Calculations on HfTa2Mo2WC6 [Pm] with PET-OMat-S (machine-learned potential) yield a V/N of 11 Å3/atom.
Calculations on the (100) surface plane of HfNbO4 [I-4m2] (film 7.9 angstroms in thickness) with PET-OMAD-S (machine-learned potential) yield an E<sub>surf</sub> of 0.9 J m-2.
Calculations on Mg<sub>2</sub>HfTiO<sub>6</sub> [P4/mmm] with DFT (PBEsol) yield an electron effective mass of 0.27 mₑ.
Calculations on BiSbTe<sub>3</sub> [Cm] with DFT-LDA (remark: doubtful: it includes the strain energy of another functional's geometry) yield a formation enthalpy of -0.2 eV per atom.
Calculations on the neutral Si vacancy in LuScSi<sub>2</sub>O<sub>7</sub> [C2] (33 atoms per supercell) with DFT (r2SCAN) yield a computed max. energy gap near E<sub>F</sub> of 3.477 eV and a computed energy separation between the highest filled and lowest empty states of 1.173 eV.
Calculations on the neutral Nb vacancy (site 1 of 3) in NbSiC<sub>2</sub> [P3m1] (48-atom host supercell, chemical potentials taken from the elemental phases) with DFT (PBE) (remark: doubtful: it includes the strain energy of another functional's geometry) yield a formation energy of 3.9 eV.
Calculations on the (110) surface of diamond-cubic Ge [Fd-3m] (16.1 Å film, hydrogen-capped) with BLYP yield an E<sub>vac</sub> − E<sub>CBM</sub> of 3.7 eV.
With DFT (r2SCAN), we obtain for Bi incorporated on the S sublattice (next to 3 Sn) in HfSn<sub>3</sub>S<sub>8</sub> [R-3m] (1 of 32 replaced) a computed max. energy gap near E<sub>F</sub> of 0.362 eV and a computed energy separation between the highest filled and lowest empty states of 0.000 eV.
With MEAM (force field), we obtain for dhcp Co(0001) (d<sub>slab</sub> = 6.0 Å) an E<sub>surf</sub> of 2.1 J m-2. When Co (phase not stated) is measured, the mean surface energy is 2.282 J/m² (high temperature, printed temperature unit doubtful).
With PET-OMAD-S (machine-learned potential), we obtain for Ba2CaNBi [P4/mmm] a V/N of 30 Å3/atom.
Calculations on zincblende InP [F-43m] with LAK yield a computed bandgap energy of 1.4 eV. In experiments on InP (F-43m), the band gap is 1.34 eV (298 K).
With DFT (PBEsol), we obtain for TaNbSe<sub>8</sub> [P422] a formation enthalpy of -0.6 eV per atom.
Calculations on VGe<sub>3</sub> [Pm-3n] with DFT (PBEsol) yield an electronic density of states near the Fermi level (within about 0.4 eV) of 0.640 states/eV per atom, a spin polarization near E<sub>F</sub> of -18.83 % and a highest spin moment of any atom of 1.357 μ_B.
With DFT (PBE), we obtain for P<sub>2</sub>Te<sub>3</sub>(010) [Pnma] (d<sub>slab</sub> = 5.8 Å) an ionisation energy of 4.8 eV.
With PBE+D3(BJ), we obtain for an ultrathin sheet of 3R-MoS<sub>2</sub> [R3m] (4L) (remark: doubtful) an ionisation energy of 5.1 eV. Experiment gives MoS2 (2H monolayer, P63/mmc) an ionisation energy of 6.02 eV (monolayer, UPS).
With rigid-ion Morse (force field), we obtain for BaSrZrTiO<sub>6</sub> [F-43m] a V/N of 13 Å3/atom.